Simulation summary

Task: estimate the HSE06@PBE result for the (11-20) surface of MgZn3O4 in P3m1 (4.9 Å film).
Answer: E_vac − E_CBM 3.7 eV

Task: estimate the DFT-PBEsol result for the (11-20) surface of Sn2GeSi in R3m (6.4 Å film, hydrogen-capped).
Answer: E_vac − E_CBM 3.5 eV

Q: What does DFT-PBEsol give for Al2B2N3P in Cm?
A: The unit cell dimension a is 10.70 Å, the lattice parameter b is 2.693 Å, the c-axis length is 6.565 Å, the mass per unit volume is 2.752 g cm⁻³, the avg. NN distance rNN is 1.641 Å and the lattice angle β of the conventional cell is 108.6 degrees.

Q: What does HSE06@PBE give for a free-standing 2D crystal of Ag2ReCl6 in R-3 (1-layer slab)?
A: The calculated electronic band gap is 2.5 eV.

Task: estimate the PW91 result for a Fe2SeTe(11-20) slab in P-6m2 (thickness t = 3.9 Å).
Answer: total magnetic moment per atom 1.1 μ_B/atom

Q: What does SevenNet-l3i5 (machine-learned potential) give for Pb substituting for In in InAlAsSb in P3m1 (1 in 9)?
A: The ΔE_sub is 0.6 eV.

Q: What does DFT-PBEsol give for Al2In2As3N in P3m1?
A: The ΔEf is -0.2 eV per atom.

Task: estimate the DFT (LDA) result for P substituting for Se (site 2 of 3) in Mg2Hg2TeSe3 in R3m (1 in 12) (remark: doubtful: it includes the strain energy of another functional's geometry).
Answer: ΔE_sub 1.7 eV

Q: What does DFT-PBEsol give for SnGeBi2Te5 in P1?
A: The ΔEf is -0.2 eV per atom.

Q: What does PET-OMAD-S (machine-learned potential) give for CuAuSb2 in P-3m1?
A: The ΔEf is 0.0 eV per atom.

Q: What does DFT-PBEsol give for a nitrogen-for-sulfur substitution in cooperite (platinum monosulfide) (1 out of 16)?
A: The ΔE_sub is 2.9 eV.

Task: estimate the DFT-r2SCAN result for a diamond cubic elemental silicon(111) slab in Fd-3m (H-terminated 15.7 Å slab).
Answer: ionisation energy 4.9 eV

Q: What does MACE-MPA-0 (machine-learned potential) give for a bismuth-for-aluminum substitution in Al2Ru3Y in P6/mmm (1 out of 12)?
A: The ΔE_sub is 2.1 eV.

Task: estimate the PET-MAD-S 1.6 (machine-learned potential) result for NbV5Sn2 in P-4m2.
Answer: ΔEf -0.1 eV per atom

Q: What does DFT (LDA) give for Fe2MoTi in P4/mmm?
A: The calculated electronic band gap is 0.0 eV.

Task: estimate the DFT-HSE06 result for a bismuth-for-tellurium substitution in wurtzite zinc telluride (1 out of 18).
Answer: calculated largest Eg near the Fermi energy 1.626 eV, calculated energy separation between the highest filled and lowest empty states 0.034 eV and max. atomic spin moment ms 0.284 Bohr magnetons
As measured, ZnTe (P63mc) has a band gap of 2.3 eV (nanostructure, micro-photoluminescence of single nanowires at room temperature).

Q: What does DFT-PBEsol give for a Co3Fe(001) slab in C2/c (thickness t = 8.1 Å)?
A: The electronic DOS in a window of about ±0.2 eV centered on the Fermi energy is 1.071 states/eV per atom, the spin polarisation near the Fermi level is -64.80 % and the max. atomic spin moment ms is 2.712 Bohr magnetons.

Q: What does AM05 give for a slab model of the (110) surface of ZnNi (approximately 12 Å thick)?
A: The calculated electronic band gap is 0.0 eV.

Q: What does PBEsol+D3 give for Tl substituting for Sr in SrSnNCl in R3m (25% Tl)?
A: The calculated energy separation between the highest filled and lowest empty states is 0.000 eV.

Q: What does DFT-PBE give for AlGaIn2O6 in Cm (remark: doubtful: the cell and its end members may not have kept one structure)?
A: The mixing energy relative to Ga3AlO6 and In3AlO6 in the Cm structure is 20.40 meV per atom.

Q: What does DFT-PBE give for Sn2HfSiO8 in P-1 (remark: doubtful: the cell and its end members may not have kept one structure)?
A: The mixing energy relative to Sn3SiO8 and Hf3SiO8 in the R-3 structure is -7.859 meV per atom.

Q: What does AM05 give for Hg3Ru9BC2 in P-3m1 (remark: doubtful: it includes the strain energy of another functional's geometry)?
A: The mixing energy relative to Ru3HgC and Ru3HgB in the Pm-3m structure is 1.368 meV per atom.

Q: What does r2SCAN+D3(BJ) give for HfTiZr2O8 in I-42m?
A: The calculated largest Eg near the Fermi energy is 3.909 eV and the calculated energy separation between the highest filled and lowest empty states is 3.909 eV.

Q: What does PBE0@PBE give for the (010) surface of GaAlAs2 in Pmc21 (6.9 Å film)?
A: The ionisation energy is 5.9 eV.